DFT results

compound	symmetry	system	method	remark	result	experiment
orthorhombic Ag<sub>3</sub>CuSn<sub>2</sub>	Immm, orthorhombic	(0 1 0) surface plane, 6.3 Å thin film	r2SCAN	doubtful	density of states within about 0.2 eV of the Fermi level 0.375 states/eV per atom	-
rhombohedral InGaO<sub>3</sub>	R3c, rhombohedral	neutral In<sub>Ga</sub>, 40-atom host supercell	HSE06@PBE	-	calculated widest gap near the Fermi level 3.341 eV; calculated gap between filled and empty levels 3.341 eV	undoped InGaO3 (β-Ga2O3 type, C2/m): band gap = 3.3 eV (approximate)
trigonal In<sub>2</sub>AlSb<sub>3</sub>	P3m1, trigonal	neutral v<sub>Sb</sub> (next to 1 Al and 3 In), pure-element reservoirs, 24-atom supercell	PBEsol	-	defect formation energy 2.17 eV	-
Sn3Si5	P-43m	-	GFN1-xTB (tight binding)	-	volume 25.6 Å³/atom	-
monoclinic CsAg<sub>3</sub>S<sub>2</sub>	C2/m, monoclinic	(1 0 0) surface plane, 14.6 Å thin film	PBE+D4	-	calculated smallest direct gap 0.526 eV	-
R8 Ge	-	-	PBE	-	density of states within about 0.4 eV of the Fermi level 0.164 states/eV per atom	-
rhombohedral Ni<sub>2</sub>Al<sub>5</sub>	R-3m, rhombohedral	Ge<sub>Al</sub> (site 2 of 3), site fraction 1/20	PET-MAD-S 1.6 (machine-learned potential)	-	substitution energy 0.41 eV	-
trigonal Al<sub>3</sub>P<sub>2</sub>As	P3m1, trigonal	-	LDA	doubtful: it includes the strain energy of another functional's geometry	energy of formation -0.55 eV/atom	-
trigonal GaAl<sub>2</sub>P<sub>3</sub>	P3m1, trigonal	(11-20) surface plane, 5.8 Å thin film	revPBE	-	electron affinity 4.96 eV	-
PbSiGe2	R3m	neutral Ge vacancy (next to 3 Pb and 1 Si), 28-atom cell, from the pure elements	PBEsol	-	defect formation energy 0.13 eV	-
tetragonal HfSiSe	P4/nmm, tetragonal	-	PET-OMat-S (machine-learned potential)	-	volume 18.4 Å³/atom	volume = 18.27 Å³/atom (diffraction)
orthorhombic Nb<sub>2</sub>MnSi<sub>6</sub>	C222, orthorhombic	-	PBE	-	energy of formation -0.43 eV/atom	-
ordered Cs<sub>0.5</sub>Rb<sub>0.5</sub>I	-	(11-20) film, ~11 Å thick ({110} of the parent cubic lattice), outermost Rb replaced by Tl	r2SCAN	-	ionization energy 5.59 eV	-
rhombohedral ZrNbC<sub>2</sub>	R-3m, rhombohedral	(11-20) surface plane, 6.4 Å thin film	optB88-vdW	-	density of states within about 0.2 eV of the Fermi level 0.431 states/eV per atom	-
rhombohedral NbMn	R-3m, rhombohedral	-	PBEsol	-	density of states within about 0.2 eV of the Fermi level 1.000 states/eV per atom; mean Fermi velocity 4.448 10⁵ m/s	-
cubic ordered GaP<sub>0.875</sub>As<sub>0.125</sub>	F-43m, cubic	Si<sub>P</sub> (site 2 of 2), Si doping level: 7.14%	PBEsol	doubtful	net spin moment of the cell 0.002 μB; largest spin moment on one atom 0.000 μB	-
Al2PSb	Cm	-	PBE	-	lattice constant a 7.169 Å; lattice constant b 4.139 Å; lattice constant c 7.207 Å; density 3.402 g/cm³; mean distance to the nearest neighbour 2.468 Å; mean distance from P to its 4 nearest neighbours 2.462 Å	-
trigonal HgMg<sub>3</sub>S<sub>2</sub>Se<sub>2</sub>	P3m1, trigonal	(11-20) surface plane, 8.3 Å thin film	LDA	doubtful: it includes the strain energy of another functional's geometry	surface energy 0.58 J/m2	-
InAlO3	P63/mmc	neutral In-on-Al antisite, 30-atom cell, from the pure elements	MACE-MPA-0 (machine-learned potential)	-	defect formation energy 3.89 eV	-
tetragonal MgO	P4<sub>2</sub>/mnm, tetragonal	Ga<sub>Mg</sub>, site fraction 1/16	LDA	-	substitution energy 3.03 eV	-
zinc blende Si<sub>0.5</sub>Sn<sub>0.5</sub>	-	neutral v<sub>Si</sub>, Sn-rich environment, 32 atoms per supercell	r2SCAN	doubtful: it includes the strain energy of another functional's geometry	defect formation energy 2.39 eV	-
cubic CuAl<sub>3</sub>	Pm-3m, cubic	(1 1 1) surface plane, 4.5 Å thin film	r2SCAN	-	work function 4.32 eV	-
fcc Ag	-	Li<sub>Ag</sub>, site fraction 1/27	PBE	-	density of states within about 0.4 eV of the Fermi level 0.305 states/eV per atom	-
monoclinic ScGa<sub>2</sub>Al<sub>3</sub>N<sub>6</sub>	Cm, monoclinic	neutral v<sub>N</sub> (site 2 of 6), 36-atom host supercell	r2SCAN+rVV10	doubtful	net spin moment of the cell 0.980 μB	-